Calculated properties

Q: What does GGA-PBEsol give for Fe2Pd3Au (space group P4/mmm) (remark: without LO-TO splitting)?
A: The highest zone-center phonon frequency is 256 cm⁻¹.

Task: estimate the MACE-MPA-0 (machine-learned potential) result for ordered Rb0.5Na0.5PbAs (space group P3m1) (remark: without LO-TO splitting).
Answer: highest zone-center phonon frequency 150 cm⁻¹

Q: What does SevenNet-l3i5 (machine-learned potential) give for VCr2Mn (space group F-43m) (remark: without LO-TO splitting)?
A: The highest zone-center phonon frequency is 253 cm⁻¹.

Q: What does GGA-PBEsol give for CuIn2PSe2 (space group I-4m2) (remark: without LO-TO splitting)?
A: The highest zone-center phonon frequency is 310 cm⁻¹.

Task: estimate the PET-OMat-S (machine-learned potential) result for MgAg2GeS4 (space group I-4) (remark: without LO-TO splitting).
Answer: highest zone-center phonon frequency 352 cm⁻¹

Task: estimate the GGA-PBEsol result for BaPd2Al5 (space group Immm) (remark: without LO-TO splitting).
Answer: highest zone-center phonon frequency 422 cm⁻¹

Q: What does GGA-PBEsol give for HfZr2Cr2N5 (space group C2/m) (remark: without LO-TO splitting)?
A: The highest zone-center phonon frequency is 648 cm⁻¹.

Task: estimate the SevenNet-l3i5 (machine-learned potential) result for Nb2Ti3C5 (space group C2/m) (remark: without LO-TO splitting).
Answer: highest zone-center phonon frequency 689 cm⁻¹

Q: What does r²SCAN give for KAuCl2 (space group C2/m) (remark: without LO-TO splitting)?
A: The highest zone-center phonon frequency is 335 cm⁻¹.

Task: estimate the MACE-MPA-0 (machine-learned potential) result for MoRuGe (space group P-6m2) (remark: without LO-TO splitting).
Answer: highest zone-center phonon frequency 247 cm⁻¹

In the lab, GdScO3 (Pnma) shows a highest zone-centre phonon of 669 cm⁻¹ (single crystal, polarized Raman scattering at room temperature).
Task: estimate the GGA-PBEsol result for GdScO3 (space group P21/m) (remark: without LO-TO splitting).
Answer: highest zone-center phonon frequency 618 cm⁻¹

Task: estimate the PET-OMat-S+D3(BJ) (machine-learned potential) result for Ag2CdSiSeTe3 (space group Cm) (remark: without LO-TO splitting).
Answer: highest zone-center phonon frequency 376 cm⁻¹

Q: What does PET-OMat-S (machine-learned potential) give for ScRu4Sn3 (space group I4/mmm) (remark: without LO-TO splitting)?
A: The highest zone-center phonon frequency is 272 cm⁻¹.

Q: What does PET-OMat-S+D3(BJ) (machine-learned potential) give for AsSeCl (space group C2/m) (remark: without LO-TO splitting)?
A: The highest zone-center phonon frequency is 270 cm⁻¹.

Task: estimate the GGA-PBEsol result for RhPt2Bi4 (space group C2/m) (remark: without LO-TO splitting).
Answer: highest zone-center phonon frequency 177 cm⁻¹

Q: What does GGA-PBEsol give for ordered RhAs0.5Sb0.5 (space group P21/c) (remark: without LO-TO splitting)?
A: The highest zone-center phonon frequency is 249 cm⁻¹.